Simulation summary

[GGA-PBE] N2 Ta1 W1 (space group P3m1), biaxially strained by +0.8% in the (0001) plane: unit cell dimension a = 3.077 Å, unit-cell parameter c = 12.38 Å, calculated density = 12.85 g/cm^3, mean NN distance = 1.978 Å, d_min(W–first shell) = 1.963 Å, longest W bond length in the first coordination shell = 2.106 Å
[GGA-PBEsol] Lu1 Nb1 O8 Si2 (space group I-4m2), biaxially strained by -1.5% in the (001) plane: strain perpendicular to the (001) plane = 0.936 %
[GW (G₀W₀@PBE)] ordered Zr0.5Hf0.5O2 (space group P-4m2), biaxially strained by +1% in the (001) plane: calculated smallest direct gap = 5.763 eV
[LDA] Heusler Ni2MnSn (space group Fm-3m), biaxially strained by +1.6% in the (111) plane: near-Fermi-level density of states (DOS, window half-width ≈ 0.2 eV) = 0.700 states/eV per atom, average vF = 4.040 10⁵ m/s, electron spin polarization in an energy window around EF = -30.58 %, largest local magnetic moment (spin contribution) = 3.249 μ_B, E_strain = 6.670 meV atom⁻¹, mean in-plane stress σ∥ (positive = tensile) = 5.233 GPa
[PBE+D3(BJ)] Re1 S2 Te2 Ti1 (space group P-6m2): cell volume per atom = 21.1 Å³ per atom
[GGA-PBEsol] gold, under an applied pressure of 8 GPa: unit cell dimension a = 4.025 Å, calculated density = 20.06 g/cm^3, mean NN distance = 2.846 Å, d_min(Au–first shell) = 2.846 Å, longest Au bond length in the first coordination shell = 2.846 Å, relative change in volume ΔV/V0 = -4.001 % [measured: Au (ccp, Fm-3m) at ambient pressure: density 19.32 g/cm³ (293 K); Au (fcc, Fm-3m) at ambient pressure: a = 4.08 Å]
[r²SCAN] titanium monoaluminide (space group P4/nmm), ε_[100] = -1.5%, uniaxial: cell volume per atom = 16.2 Å³ per atom
[PET-OMAD-S (machine-learned potential)] Al3 Ir1 Nb1 Ru4 Ti1 (space group Amm2), biaxially strained by -0.75% in the (100) plane: cell volume per atom = 13.8 Å³ per atom
[MACE-MPA-0 (machine-learned potential)] ordered Sc0.75Al0.25N (space group C2/m), under +4.5% shear between [100] and [010]: E_strain = 8.492 meV atom⁻¹, shearing stress = 5.628 GPa
[r²SCAN] ScAlO3 (space group Cm), -1.6% uniaxial strain along [100]: E_strain = 1.318 meV atom⁻¹, applied uniaxial stress (σ > 0 for tension) = -2.417 GPa
[GGA-PBEsol] orthorhombic disilver sulfate (space group Fddd), biaxially strained by -3% in the (100) plane: E_strain = 6.263 meV atom⁻¹, mean in-plane stress σ∥ (positive = tensile) = -2.354 GPa
[HSE06@PBE] PbCdS2 (space group P3m1), on the lattice of PbCdSe2: calculated band gap = 2.06 eV
[PET-OMAD-S (machine-learned potential)] Al1 Zr3 (space group Pm-3n): bulk modulus K = 93 GPa
[GW (G₀W₀@PBE)] antifluorite dimagnesium stannide (space group Fm-3m), under an applied pressure of 8 GPa: calculated band gap = 0.33 eV [measured: Mg2Sn (C1, Fm-3m) at ambient pressure: band gap 0.33 eV]
[GGA-PBE] F1 Ge2 N1 (space group Pmn21): hole conductivity effective mass (directional harmonic mean) = 0.717 mₑ
[PBE+D3(BJ)] S1 Sb2 Se2 (space group P3m1), under an applied pressure of 3 GPa: unit cell dimension a = 3.901 Å, unit-cell parameter c = 9.271 Å, calculated density = 5.892 g/cm^3, mean NN distance = 2.750 Å